Simulation summary

| Compound | Symmetry | System | Functional | Remark | net spin moment [Bohr magnetons per atom] | measured |
|---|---|---|---|---|---|---|
| B₄CoFe₃ | Pm | - | r2SCAN | - | 0.51 | - |
| RuCoNi | I4mm | - | WC | doubtful | 0.38 | - |
| FeHO₂ | Pmn2₁ | biaxially strained by +2.4% in the (001) plane, cell otherwise fixed | PBEsol | - | 0.25 | - |
| CoNi2Cu | P2/m | - | PBEsol | - | 0.71 | - |
| chromium sulfide bromide | Pmmn | under uniaxial strain of +0.8% in the [001] direction | LDA (VWN) | - | 1.00 | unstrained CrSBr (orthorhombic layered van der Waals, Pmmn): saturation moment per atom = 0.9167 μB (single crystal, in a saturating field, magnetization) |
| H₃MnNa | Pm3̄m | biaxially strained by -1.5% in the (111) plane | PBEsol | not the ground state | 0.00 | - |
| Nb₂S₈TaV | - | 2D slab, both in-plane lattice constants changed by -1.2% | WC | - | 0.09 | - |
| Co₇Cu | P4/mmm | biaxially strained by -1% in the (001) plane | PBEsol | - | 1.41 | - |
| Al₃CoIrNi | P4mm | - | PBE | - | 0.10 | - |
| Li₂MgMn₃O₈ | R3̄m | - | PW91 | - | 0.64 | Li2MgMn3O8 (P4332): net moment = 0.643 μB/atom (roughly, at 1.8 K, by magnetisation measurements, on a polycrystal) |
| CaFe2Si4O12 | C2 | - | r2SCAN | not the ground state | 0.53 | - |
| FeGa₂Te₄ | P4̄2m | biaxially strained by +2% in the (001) plane | r2SCAN | not the ground state | 0.57 | - |
| W2Rh3Co3 | Amm2 | +3% uniaxial strain along [001] | AM05 | - | 0.09 | - |
| F₄KMnRb | P4/mmm | - | PBE+U | - | 0.00 | - |
| neodymium cuprate | I4/mmm | - | LDA (VWN) | - | 0.80 | - |
| MoNb₂O₈Ti | Cm | - | HSE06+D3(BJ)-ATM | not the ground state | 0.21 | - |
| ReS₃SeW | P3m1 | - | LDA | - | 0.07 | - |
| manganese metavanadate | C2/c | - | PBE+U | - | 0.56 | - |
| CrLi₈O₆ | P6₃cm | - | r2SCAN | - | 0.13 | - |
| PtS₄V | P2/m | - | LDA | - | 0.18 | - |
| I₆TiV | P3̄1m | +1% strain along the [0001] axis, no transverse cell relaxation | LDA | - | 0.31 | - |
| Cd₃CoMn₈O₁₆ | C222 | - | PBE+U | - | 0.11 | - |
| BrClCr | P4/nmm | - | PBE | - | 1.33 | - |
| Cu₅MgO₆ | Cm | - | PBE | - | 0.14 | - |
| Ba₂FeMoSe₆ | I4/m | under 6 GPa pressure | PBEsol | doubtful | 0.20 | - |
| BCrO₄Pb | Pnma | - | PBE+U | - | 0.00 | - |
| Ni6AuHg | P-6m2 | +0.75% biaxial strain in the (11-20) plane | PBEsol | - | 0.30 | - |
| CoNiPt₂ | Cmmm | biaxially strained by -0.75% in the (100) plane | PBE | not the ground state | 0.00 | - |
| Co₆Ge₅SiTi | P6mm | under uniaxial strain of -0.75% in the [0001] direction | PBE | - | 0.02 | - |
| FeNbSe₄ | P2/m | - | PBEsol | - | 0.00 | - |
| MnNiPd₂ | Pmm2 | [100], [010] shear strain component = +3.6% | PBEsol | - | 1.16 | - |
| CrCu₂NiO₄ | P2/c | - | r2SCAN | - | 0.50 | - |